Computed values

orthorhombic LaThSi2 (Cmcm) by r2SCAN meta-GGA => net magnetic moment 0.00 μB/atom
trigonal Li15Mg6Cu15Sb4 (P-3m1) by DFT (PBEsol) => volume 15.6 Å³/atom
tetragonal bismuth(III) oxybromide (P4/nmm) by HSE06+D3 => static dielectric constant 41.5
rhombohedral Cs3Mn2GeCl9 (R3m) by r2SCAN+rVV10 => net magnetic moment 0.00 μB/atom
rhombohedral trinickel tellurate (R3) by r2SCAN meta-GGA => volume 10.3 Å³/atom; vs expt.: volume 10.37 Å³/atom (292 K, diffraction)
rhombohedral AgScTe2 (R-3m), temperature: 600, bands: hse06, carriers: electrons, doping: 19 by derived from strained cells' stresses (r2SCAN+rVV10) => speed of longitudinal sound 3.6 km/s
trigonal Li2ScP2 (P-3m1) by r2SCAN meta-GGA => density 2.33 g/cm³, cohesive energy 3.76 eV/atom, states at Fermi level 0.358 per eV per atom
tetragonal magnesium telluride (P4/nmm) by HSE06+D3 => volume 27.2 Å³/atom; vs expt.: MgTe (P63mc): volume 32.42 Å³/atom (diffraction)
rhombohedral TiSnO3Te (R-3) by r2SCAN meta-GGA => density 4.37 g/cm³, cohesive energy 5.10 eV/atom, states at Fermi level 0.316 per eV per atom
CaRh2Be2 (I4/mmm) by r2SCAN meta-GGA => volume 14.8 Å³/atom
rhombohedral Nb3Co3Ni17P6 (R3m) by r2SCAN meta-GGA => density 8.25 g/cm³, energy above competing phases 42 meV/atom, cohesive energy 5.02 eV/atom, states at Fermi level 0.48 per eV per atom
cubic Li2RhSb (F-43m) by r2SCAN meta-GGA => width of the clear window above the lowest plasmon 0.00 eV, width of the hyperbolic range of photon energy 0.00 eV, chroma C* 5, lightness L* 77, redness a* -5, yellowness b* 1
monoclinic YP12I3 (P2_1/m) by r2SCAN+rVV10 => density 3.60 g/cm³, energy above competing phases 24 meV/atom, cohesive energy 3.59 eV/atom
BaZnGe (P63/mmc) by r2SCAN, for the best-conducting or the mean polarisation => energy of the lowest plasmon for the best-conducting or the mean polarisation 10.65 eV
MgIrH (P4/mmm) by r2SCAN meta-GGA => density 11.02 g/cm³, energy above competing phases 91 meV/atom, cohesive energy 4.05 eV/atom, states at Fermi level 0.28 per eV per atom
cubic Ac4PdTl12 (Im-3m) by r2SCAN meta-GGA => density 11.48 g/cm³, energy above competing phases 6 meV/atom, cohesive energy 2.93 eV/atom, states at Fermi level 0.42 per eV per atom
orthorhombic Li2CoF4 (Cmmm) by r2SCAN+U => density 3.39 g/cm³, energy above competing phases 80 meV/atom
ReZn4 (I4/m) by DFT (PBEsol) => formation energy 0.23 eV/atom
delta-titanium(II) hydride by r2SCAN meta-GGA (remark: the magnetic order is undecided) => net magnetic moment 0.08 μB/atom
rhombohedral NaSr3SbO6 (R-3c), element: Sb by r2SCAN, harmonic => lowest optical phonon at Γ (negative if imaginary) by r2SCAN 104 cm⁻¹, highest phonon at Γ without the LO shift by r2SCAN 644 cm⁻¹, lowest phonon among the waves that double the cell (negative if imaginary) by r2SCAN 74 cm⁻¹, most imaginary phonon (negative, or 0 if there is none) by r2SCAN 0 cm⁻¹, top of the phonon spectrum by r2SCAN 648 cm⁻¹, mean phonon frequency by r2SCAN 294 cm⁻¹
millerite (nickel sulphide) by r2SCAN meta-GGA => spin polarisation of the current, negative for the minority spin 0.0 %, lowest plasma frequency of any direction 1.34 eV, highest plasma frequency of any direction 4.88 eV, resistivity times mean free path 20.4 10⁻¹⁶ Ω m², resistivity times mean free path, along the best axis 8.2 10⁻¹⁶ Ω m², resistivity times mean free path, along the worst axis 79.8 10⁻¹⁶ Ω m²
cubic LuYRh4 (F-43m) by r2SCAN+rVV10 => density 10.94 g/cm³, energy above competing phases 3 meV/atom, cohesive energy 6.14 eV/atom, states at Fermi level 0.50 per eV per atom
trigonal iridium(IV) oxide (P-3m1) by r2SCAN meta-GGA (remark: the magnetic order is undecided) => largest atomic moment 0.18 μB, magnetisation 0.13 T, size of the spin polarisation at Fermi level 7 %, lead of parallel spins over the best other order 1 meV per magnetic atom
monoclinic Hg2SbF7 (C2) by r2SCAN+D4 => density 6.02 g/cm³